Crystal & Symmetry & Functional & Remark & Maximum zone-center phonon frequency (no LO-TO splitting) [cm-1] & experimental value \\
\hline
Li2Cu2TiS4 & I-42m & PET-MAD-S 1.6 (machine-learned potential) & without LO-TO splitting & 451 & - \\
Ti3S2Se4 & P-3m1 & HSE06+D3(BJ) & without LO-TO splitting & 412 & - \\
Cu2ZnSnS4 & P-42c & r2SCAN & without LO-TO splitting & 357 & Cu2ZnSnS4 (I-4): highest zone-centre phonon 352 cm⁻¹ (single crystal, polarised Raman scattering) \\
MoW4Ta2 & R-3m, rhombohedral & r2SCAN & without LO-TO splitting & 240 & - \\